DFT results

When Ca2SrCl6 (space group P-62m) is calculated with r2SCAN, the volume per atom is 23.8 Å³/atom. We ran HSE06 on cubic LaSeCl (space group No. 216) and found that its volume per atom is 28.7 Å³/atom. When orthorhombic AlZn₂PdY (space group No. 44) is calculated with HSE06, the volume per atom is 18.5 Å³/atom. We ran PET-OMat-S (machine-learned potential) on chalcopyrite InAgSe₂ and found that its volume per atom is 29.0 Å³/atom. As measured, InAgSe2 (I-42d) has a volume of 27.00 Å³/atom (diffraction). When trigonal PtSnS₂Se₂ (space group No. 156) is calculated with rVV10, the volume per atom is 23.1 Å³/atom. When PbCdSn2Se4 (space group P2/m) (-1.5% uniaxial strain along [100]) is calculated with r2SCAN, the volume per atom is 26.6 Å³/atom. When BaRu2S4O2 (space group C2) is calculated with LDA, the volume per atom is 19.1 Å³/atom. We ran rVV10 on tetragonal MnSi₂ (space group No. 123) and found that its volume per atom is 13.2 Å³/atom. We ran HSE06 on trigonal Ag₂RbCsTe₂ (space group No. 164) and found that its volume per atom is 36.7 Å³/atom. When trigonal Ca₂H₂O₂ClBr (space group No. 156) is calculated with PET-MAD-S 1.6 (machine-learned potential), the volume per atom is 16.6 Å³/atom. When orthorhombic SnIr (space group No. 63) is calculated with HISS, the volume per atom is 19.0 Å³/atom. In the lab, SnIr (P63/mmc) shows a volume of 19.05 Å³/atom (diffraction). When HfTiB4 (space group P6/mmm) is calculated with r2SCAN, the volume per atom is 9.2 Å³/atom.